We ran HSEsol on Fe2 In3 Ru1 (P4/mmm) (remark: doubtful: the cell isn't fully relaxed) and found that its calculated energy band gap is 0.00 eV.
When Si1 W6 Zn1 (Pm-3) is calculated with DFT (r2SCAN), the DOS near E_F (about ±0.2 eV) is 0.357 states/eV per atom.
We ran hybrid DFT (HSE06) on Al1 C2 Mo4 Zn1 (P-6m2) and found that its calculated energy band gap is 0.00 eV.
When Ba2Ca2Au4As3P (Cm) (at 3 GPa) is calculated with DFT (PBEsol), the frequency of the lowest Γ-point optical mode (negative values denote imaginary frequencies) is 42.84 1/cm.
When Ga1 Si1 Sr1 Zn2 (I4mm) (ε_[100] = +2.4%, uniaxial) is calculated with DFT (PBEsol), the calculated energy band gap is 0.00 eV.
When Zr2CuSb3 (P-4m2) is calculated with DFT (r2SCAN), the volume per atom is 22.2 Å³ per atom. Experiment gives Zr2CuSb3 (P-4m2) a volume of 22.51 Å³/atom (diffraction).
When N2 S1 Sb1 Zr4 (P-6m2) is calculated with SevenNet-0 (machine-learned potential), the volume per atom is 16.4 Å³ per atom.
When NbMo2 (Fd-3m) is calculated with DFT (PBEsol), the isotropically averaged Drude plasma energy is 3.616 eV, the orientation-averaged ρλ product is 8.697 10⁻¹⁶ Ω m², the VRH Poisson's ratio is 0.420, the polycrystalline P-wave velocity is 5.556 km/s, the speed of sound (shear waves, polycrystal) is 2.064 km/s and the θ_D from the mean sound velocity is 272.7 K.
When Nb1 Ni2 (P6/mmm) is calculated with LAK, the enthalpy of formation is -0.02 eV/atom.
We ran hybrid DFT (HSE06) on Cs2 Se4 Sn2 Sr1 (C2/m) and found that its avg. NN distance (Se) is 2.709 angstrom.
When Co1 La2 Ni1 O6 (R-3) is calculated with DFT (r2SCAN), the calculated energy band gap is 0.45 eV.
We ran rVV10 on Ca1 Cl1 I1 (C2/m) and found that its enthalpy of formation is -2.31 eV/atom.
We ran hybrid DFT (HSE06) on PdAuMg (I4mm) (remark: doubtful: it includes the strain energy of another functional's geometry) and found that its enthalpy of formation is -0.60 eV/atom.
We ran DFT (PBEsol) on Mg1 N1 Y3 (Pm-3m) (+3% (001) biaxial strain) and found that its calculated energy band gap is 0.00 eV.
We ran DFT (PBEsol) on Mo3 Nb1 Ta1 (I4mm) (remark: without LO-TO splitting) and found that its highest phonon wavenumber at q = 0 (without LO–TO splitting) is 261 1/cm.
We ran DFT (PBEsol) on Ir1 Ni3 Sc2 (R-3m) (remark: without LO-TO splitting) and found that its highest phonon wavenumber at q = 0 (without LO–TO splitting) is 337 1/cm.
We ran OFR2 on ZrTi3Te8 (R-3m) (remark: doubtful: it includes the strain energy of another functional's geometry) and found that its enthalpy of formation is -0.81 eV/atom.
When Co3Pt (Pm-3m) is calculated with DFT (PBEsol), the B_0 is 236 GPa.
When Pt1 S3 Se5 Zr3 (P3m1) is calculated with rev-vdW-DF2 (remark: doubtful: it includes the strain energy of another functional's geometry), the enthalpy of formation is -1.21 eV/atom.
When C5 Hf1 Nb2 Si2 (R3m) is calculated with hybrid DFT (HSE06), the volume per atom is 12.9 Å³ per atom.
We ran DFT (PBEsol) on Ag3 Br6 Lu1 (R3) and found that its B_0 is 40 GPa.
We ran EAM (force field) on Ta2W4Ti (R-3m) and found that its G_VRH is 102.7 GPa, its isotropic Young's modulus in the Voigt–Reuss–Hill (VRH) scheme is 267.2 GPa, its c11 is 380.1 GPa, its c12 is 160.6 GPa, its c13 is 140.0 GPa and its c33 is 370.4 GPa.
When Au2 Ge1 Mg1 S2 Se2 (C2) is calculated with DFT (PBEsol), the B_0 is 21 GPa.
When TiMoSe3Te (P3m1) is calculated with hybrid DFT (HSE06), the calculated energy band gap is 0.00 eV.